DFT results

According to PET-OMat-S (machine-learned potential), triclinic Mg-In-Ga compound Mg4In5Ga (P-1, triclinic) has an atomic volume of 23.5 Å3/atom.
According to DFT (r2SCAN), tetragonal Y-Rh-Au compound YRhAu2 (I4/mmm, tetragonal) has an atomic volume of 18.2 Å3/atom.
According to PET-OMat-S (machine-learned potential), Ba2Y2AgAuTe6 (Amm2) has an atomic volume of 32.9 Å3/atom.
At the PET-OMAD-S (machine-learned potential) level, tetragonal CaPd2GeSi (I4mm, tetragonal) shows an atomic volume of 17.6 Å3/atom.
According to MACE-MPA-0 (machine-learned potential), orthorhombic Cd2Hg2SSe3 (Amm2, orthorhombic) has an atomic volume of 29.7 Å3/atom.
According to rigid-ion Morse (force field), orthorhombic perovskite barium titanate (remark: doubtful) has an atomic volume of 12.8 Å3/atom. As measured, BaTiO3 (Amm2) has a volume of 12.87 Å³/atom (diffraction).
According to DFT (PBEsol), orthorhombic Pt-Pd-Zn compound Pt4Pd5Zn (Pmmm, orthorhombic) has an atomic volume of 14.6 Å3/atom.
According to PET-OMat-S (machine-learned potential), trigonal Hf-V-Mo-W compound HfV8Mo2W (P3m1, trigonal) has an atomic volume of 14.8 Å3/atom.
At the hybrid DFT (HSE06) level, LaNi4Ga6 (P-6m2) shows an atomic volume of 15.1 Å3/atom.
According to hybrid DFT (HSE06), monoclinic indium titanium tin oxide (In3Ti2SnO6) (C2/m, monoclinic) (remark: doubtful: the cell isn't fully relaxed) has an atomic volume of 14.7 Å3/atom.
According to rVV10, monoclinic Nb2CSe2 (C2/m, monoclinic) has an atomic volume of 17.9 Å3/atom.
According to DFT (r2SCAN), triclinic Cu2ZnSiS2Se2 (P1, triclinic) has an atomic volume of 19.4 Å3/atom.
According to optPBE-vdW, tetragonal copper chromium sulfide (Cu2CrS4) (P-42m, tetragonal) has an atomic volume of 21.1 Å3/atom.
According to DFT (PBEsol), AlBN2 (P-4m2) has an atomic volume of 8.0 Å3/atom.
At the GAM level, AgInSO (P2/m) shows an atomic volume of 19.1 Å3/atom.
According to DFT (r2SCAN), Mg4Nb4FeRu3Ni4 (P-43m) has an atomic volume of 14.3 Å3/atom.
According to PET-MAD-S 1.6 (machine-learned potential), Li2TeF6 (P-31m) has an atomic volume of 11.4 Å3/atom.
According to DFT (r2SCAN), V2ZnN (R-3m) has an atomic volume of 11.5 Å3/atom.
According to r²SCAN+rVV10, tetragonal barium yttrium oxide (BaY2O2) (I4/mmm, tetragonal) has an atomic volume of 28.8 Å3/atom.
According to DFT (r2SCAN), tetragonal Pt-Pd-Cd-Ag compound Pt2Pd12CdAg (I4/mmm, tetragonal) has an atomic volume of 15.4 Å3/atom.
According to hybrid DFT (HSE06), monoclinic Mg4W3TeO16 (C2, monoclinic) has an atomic volume of 10.9 Å3/atom.
At the DFT (r2SCAN) level, orthorhombic yttrium cobalt germanide (YCoGe2) (Cmcm, orthorhombic) shows an atomic volume of 17.5 Å3/atom.
At the DFT (r2SCAN) level, monoclinic SnGe2Si4C3 (Cm, monoclinic) shows an atomic volume of 14.7 Å3/atom.
At the PET-OMat-S (machine-learned potential) level, orthorhombic Co-Al compound CoAl6 (Fmmm, orthorhombic) shows an atomic volume of 15.1 Å3/atom.